MACE-MPA-0 (machine-learned potential) predicts that monoclinic Ge1 Na4 O6 Si1 [Cm] has a G_Hill of 30.72 GPa, an isotropic Young's modulus in the Voigt–Reuss–Hill (VRH) scheme of 78.42 GPa, a largest normal-mode wavenumber at the simulation cell's Brillouin-zone center of 950.8 cm^-1, a mixing energy relative to Na2SiO3 and Na2GeO3 in the Cmc21 structure of 3.179 meV atom⁻¹, an isotropic Poisson ratio (VRH) of 0.277 and a longitudinal sound velocity vl (polycrystalline) of 5.886 km s⁻¹.
SevenNet-0 (machine-learned potential) predicts that orthorhombic Ca1 O7 Sn1 Ta2 [Imma] has a G_Hill of 79.93 GPa, an isotropic Young's modulus in the Voigt–Reuss–Hill (VRH) scheme of 202.9 GPa, a largest normal-mode wavenumber at the simulation cell's Brillouin-zone center of 826.4 cm^-1, an isotropic Poisson ratio (VRH) of 0.269, a longitudinal sound velocity vl (polycrystalline) of 6.018 km s⁻¹ and a S-wave velocity of the polycrystalline material of 3.382 km s⁻¹.
EAM (force field) predicts that Ta2WMo3 [Amm2] has a G_Hill of 105.6 GPa, an isotropic Young's modulus in the Voigt–Reuss–Hill (VRH) scheme of 277.8 GPa, an isotropic Poisson ratio (VRH) of 0.315, a longitudinal sound velocity vl (polycrystalline) of 5.270 km s⁻¹, a S-wave velocity of the polycrystalline material of 2.737 km s⁻¹ and a Debye temperature from elastic constants of 359.2 K.
DFT (r2SCAN) gives cubic Pb1 S4 Sn3 [Pm-3m] a G_Hill of 32.13 GPa, an isotropic Young's modulus in the Voigt–Reuss–Hill (VRH) scheme of 81.60 GPa, a C11 of 141.1 GPa, a C12 of 18.05 GPa, a C44 of 20.15 GPa and an isotropic Poisson ratio (VRH) of 0.270.
DFT-PBE predicts that ZnCdHg2S3Se [Pmm2] has a G_Hill of 18.13 GPa, an isotropic Young's modulus in the Voigt–Reuss–Hill (VRH) scheme of 48.78 GPa, a largest normal-mode wavenumber at the simulation cell's Brillouin-zone center of 283.5 cm^-1, a mixing energy relative to Cd2Hg2S3Se and Zn2Hg2S3Se in the Pmm2 structure of 3.948 meV atom⁻¹, an isotropic Poisson ratio (VRH) of 0.345 and a longitudinal sound velocity vl (polycrystalline) of 3.548 km s⁻¹.
MACE-MPA-0 (machine-learned potential) gives trigonal S1 Te2 Zn3 [P3m1] a G_Hill of 18.40 GPa, an isotropic Young's modulus in the Voigt–Reuss–Hill (VRH) scheme of 48.60 GPa, a C11 of 69.61 GPa, a C12 of 37.56 GPa, a C13 of 24.55 GPa and a C33 of 93.95 GPa.
DFT-PBEsol predicts that cubic As3 In4 Sb1 [P-43m] (remark: doubtful: the k-mesh, or the interpolation on it, may be too coarse) has a G_Hill of 16.52 GPa, an isotropic Young's modulus in the Voigt–Reuss–Hill (VRH) scheme of 44.77 GPa, an isotropic Poisson ratio (VRH) of 0.355, an empirically estimated Vickers hardness of 2.495 GPa, a longitudinal sound velocity vl (polycrystalline) of 3.619 km s⁻¹ and a S-wave velocity of the polycrystalline material of 1.716 km s⁻¹.
PET-OMAD-S (machine-learned potential) predicts that monoclinic N8 Pb3 Si3 [C2] has a G_Hill of 59.71 GPa, an isotropic Young's modulus in the Voigt–Reuss–Hill (VRH) scheme of 157.5 GPa and an isotropic Poisson ratio (VRH) of 0.319.
PBE+D3(BJ) gives monoclinic Pt1 S2 Se2 Sn1 [Pm] a G_Hill of 28.48 GPa, an isotropic Young's modulus in the Voigt–Reuss–Hill (VRH) scheme of 70.73 GPa and an isotropic Poisson ratio (VRH) of 0.242.
PET-OMat-S (machine-learned potential) predicts that cubic Ni1 Pt3 Si4 Ti4 [P-43m] has a G_Hill of 75.62 GPa, an isotropic Young's modulus in the Voigt–Reuss–Hill (VRH) scheme of 195.9 GPa, a largest normal-mode wavenumber at the simulation cell's Brillouin-zone center of 378.3 cm^-1, a mixing energy relative to TiNiSi and TiPtSi in the F-43m structure of 6.306 meV atom⁻¹, an isotropic Poisson ratio (VRH) of 0.295 and a longitudinal sound velocity vl (polycrystalline) of 5.713 km s⁻¹.
DFT-PBEsol predicts that rhombohedral Ag3 Li1 O2 [R-3m] has a G_Hill of 2.65 GPa, an isotropic Young's modulus in the Voigt–Reuss–Hill (VRH) scheme of 7.86 GPa, a C11 of 74.59 GPa, a C12 of 68.89 GPa, a C13 of 72.71 GPa and a C33 of 97.15 GPa.
When GaSb (F-43m) is measured, the shear modulus is 34 GPa (polycrystal, 298 K), the Young's modulus is 76 GPa (cubic, 298 K), the C11 is 88.87 GPa (single crystal, 293 K, ultrasonic), the C12 is 40.3 GPa (cubic), the C44 is 43.3 GPa (cubic, 298 K) and the Poisson's ratio is 0.248 (isotropic average of measured elastic constants). CHGNet 0.3.0 (machine-learned potential) gives zinc-blende gallium antimonide a G_Hill of 5.33 GPa, an isotropic Young's modulus in the Voigt–Reuss–Hill (VRH) scheme of 15.23 GPa, a C11 of 41.63 GPa, a C12 of 33.30 GPa, a C44 of 6.28 GPa and an isotropic Poisson ratio (VRH) of 0.430.
DFT-PBE predicts that monoclinic Al2 As1 P1 [Pm] has a G_Hill of 43.14 GPa, an isotropic Young's modulus in the Voigt–Reuss–Hill (VRH) scheme of 108.5 GPa, an isotropic Poisson ratio (VRH) of 0.258 and an empirically estimated Vickers hardness of 6.514 GPa.
EAM (force field) predicts that L12 PtAu3 [Pm-3m] has a G_Hill of 31.37 GPa, an isotropic Young's modulus in the Voigt–Reuss–Hill (VRH) scheme of 89.03 GPa, a mixing energy relative to Pt and Au in the Fm-3m structure of 150.5 meV atom⁻¹, an isotropic Poisson ratio (VRH) of 0.419, a longitudinal sound velocity vl (polycrystalline) of 3.367 km s⁻¹ and a S-wave velocity of the polycrystalline material of 1.257 km s⁻¹.
Experimentally, CdSe (F-43m) has a Young's modulus of 53 GPa (film, on GaSb (211)B substrate, nanoindentation). Experimentally, CdSe (P63mc) has a shear modulus of 15.3 GPa. DFT (LDA) gives zinc-blende CdSe [F-43m] a G_Hill of 16.50 GPa, an isotropic Young's modulus in the Voigt–Reuss–Hill (VRH) scheme of 45.08 GPa, a C11 of 68.96 GPa, a C12 of 49.74 GPa and a C44 of 23.70 GPa.
PET-OMat-S+D3(BJ) (machine-learned potential) predicts that trigonal S7 Se1 Sn2 Zr2 [P3m1] has a G_Hill of 23.54 GPa, an isotropic Young's modulus in the Voigt–Reuss–Hill (VRH) scheme of 58.59 GPa, a C11 of 128.9 GPa, a C12 of 33.33 GPa, a C13 of 10.47 GPa and a C33 of 40.02 GPa.
Stillinger-Weber (force field) gives monoclinic Cd2 Hg1 Te5 Zn2 [Cm] a G_Hill of 19.41 GPa, an isotropic Young's modulus in the Voigt–Reuss–Hill (VRH) scheme of 51.26 GPa, a largest normal-mode wavenumber at the simulation cell's Brillouin-zone center of 267.3 cm^-1, a mixing energy relative to Cd3Zn2Te5 and Hg3Zn2Te5 in the Imm2 structure of 0.022 meV atom⁻¹, an isotropic Poisson ratio (VRH) of 0.320 and a longitudinal sound velocity vl (polycrystalline) of 3.418 km s⁻¹.
MACE-MPA-0 (machine-learned potential) gives rhombohedral Al2 As1 Sb1 [R3m] a G_Hill of 27.75 GPa, an isotropic Young's modulus in the Voigt–Reuss–Hill (VRH) scheme of 72.21 GPa, a C11 of 102.0 GPa, a C12 of 39.61 GPa, a C13 of 37.23 GPa and a C33 of 112.9 GPa.
PET-OMAD-S (machine-learned potential) gives trigonal magnesium tin nitride [P3m1] a G_Hill of 59.52 GPa, an isotropic Young's modulus in the Voigt–Reuss–Hill (VRH) scheme of 153.6 GPa, a C11 of 221.8 GPa, a C12 of 96.66 GPa, a C13 of 65.64 GPa and a C33 of 203.9 GPa.
DFT-PBE gives monoclinic Ge1 O4 Sn1 [P21/c] a G_Hill of 99.32 GPa and an isotropic Young's modulus in the Voigt–Reuss–Hill (VRH) scheme of 251.9 GPa.
PET-OMat-S (machine-learned potential) gives Fe3Co [Pmma] a G_Hill of 89.15 GPa and an isotropic Young's modulus in the Voigt–Reuss–Hill (VRH) scheme of 224.6 GPa.
PET-OMAD-S (machine-learned potential) gives rhombohedral Ta12 Ti1 Zr1 [R-3] a G_Hill of 24.15 GPa, an isotropic Young's modulus in the Voigt–Reuss–Hill (VRH) scheme of 69.01 GPa, a C11 of 194.9 GPa, a C12 of 145.6 GPa, a C13 of 141.8 GPa and a C33 of 198.9 GPa.
DFT (r2SCAN) gives triclinic Al2 As3 Ga4 P3 [P1] a G_Hill of 50.87 GPa, an isotropic Young's modulus in the Voigt–Reuss–Hill (VRH) scheme of 126.1 GPa, a largest normal-mode wavenumber at the simulation cell's Brillouin-zone center of 423.4 cm^-1, an isotropic Poisson ratio (VRH) of 0.240, an empirically estimated Vickers hardness of 7.681 GPa and a longitudinal sound velocity vl (polycrystalline) of 5.965 km s⁻¹.
PET-MAD-S 1.6 (machine-learned potential) gives orthorhombic Nb1 P2 V1 [Imm2] a G_Hill of 112.5 GPa, an isotropic Young's modulus in the Voigt–Reuss–Hill (VRH) scheme of 277.5 GPa, an isotropic Poisson ratio (VRH) of 0.233, a longitudinal sound velocity vl (polycrystalline) of 7.447 km s⁻¹, a S-wave velocity of the polycrystalline material of 4.392 km s⁻¹ and a Debye temperature from elastic constants of 592.2 K.
MACE-MPA-0+D3(BJ) (machine-learned potential) predicts that orthorhombic Cd1 Mg2 O4 Zn1 [Amm2] has a G_Hill of 24.98 GPa, an isotropic Young's modulus in the Voigt–Reuss–Hill (VRH) scheme of 69.22 GPa, a largest normal-mode wavenumber at the simulation cell's Brillouin-zone center of 583.9 cm^-1, a mixing energy relative to CdZn3O4 and CdMg3O4 in the Amm2 structure of -0.997 meV atom⁻¹, an isotropic Poisson ratio (VRH) of 0.386 and a longitudinal sound velocity vl (polycrystalline) of 5.512 km s⁻¹.
MACE-MPA-0 (machine-learned potential) gives tetragonal As1 Cd1 Co1 [P4/nmm] a G_Hill of 10.11 GPa, an isotropic Young's modulus in the Voigt–Reuss–Hill (VRH) scheme of 29.27 GPa, a C11 of 144.3 GPa, a C12 of 69.71 GPa, a C13 of 69.89 GPa and a C33 of 136.9 GPa.
EAM (force field) predicts that cubic Fe5 Ti3 [Im-3m] has a G_Hill of 66.05 GPa, an isotropic Young's modulus in the Voigt–Reuss–Hill (VRH) scheme of 173.3 GPa, a C11 of 199.8 GPa, a C12 of 130.1 GPa, a C44 of 101.2 GPa and an isotropic Poisson ratio (VRH) of 0.312.
PBE+D3 gives Ga2AlInO6 [R3] a G_Hill of 90.61 GPa, an isotropic Young's modulus in the Voigt–Reuss–Hill (VRH) scheme of 234.3 GPa, a largest normal-mode wavenumber at the simulation cell's Brillouin-zone center of 663.3 cm^-1, an isotropic Poisson ratio (VRH) of 0.293, a longitudinal sound velocity vl (polycrystalline) of 7.159 km s⁻¹ and a S-wave velocity of the polycrystalline material of 3.875 km s⁻¹.
PET-OMAD-S (machine-learned potential) gives monoclinic In1 Pt4 Sb1 [C2/m] a G_Hill of 32.29 GPa, an isotropic Young's modulus in the Voigt–Reuss–Hill (VRH) scheme of 90.56 GPa, an isotropic Poisson ratio (VRH) of 0.402, a longitudinal sound velocity vl (polycrystalline) of 3.662 km s⁻¹, a S-wave velocity of the polycrystalline material of 1.480 km s⁻¹ and a Debye temperature from elastic constants of 186.7 K.
MEAM (force field) predicts that tetragonal Co5 Fe1 Mn2 [I4/mmm] has a G_Hill of 45.98 GPa, an isotropic Young's modulus in the Voigt–Reuss–Hill (VRH) scheme of 127.9 GPa, a largest normal-mode wavenumber at the simulation cell's Brillouin-zone center of 314.0 cm^-1, an isotropic Poisson ratio (VRH) of 0.390, a longitudinal sound velocity vl (polycrystalline) of 5.511 km s⁻¹ and a S-wave velocity of the polycrystalline material of 2.337 km s⁻¹.
PET-OMat-S+D3(BJ) (machine-learned potential) predicts that cubic Al3 As4 Ga1 [P-43m] has a G_Hill of 39.65 GPa, an isotropic Young's modulus in the Voigt–Reuss–Hill (VRH) scheme of 100.4 GPa, a mixing energy relative to AlAs and GaAs in the F-43m structure of 0.702 meV atom⁻¹, an isotropic Poisson ratio (VRH) of 0.266, an empirically estimated Vickers hardness of 5.986 GPa and a longitudinal sound velocity vl (polycrystalline) of 5.509 km s⁻¹.
PET-OMAD-S (machine-learned potential) predicts that hexagonal N6 Nb3 Ta1 V2 [P-62m] has a G_Hill of 203.8 GPa, an isotropic Young's modulus in the Voigt–Reuss–Hill (VRH) scheme of 499.8 GPa, a C11 of 542.7 GPa, a C12 of 165.2 GPa, a C13 of 155.0 GPa and a C33 of 722.5 GPa.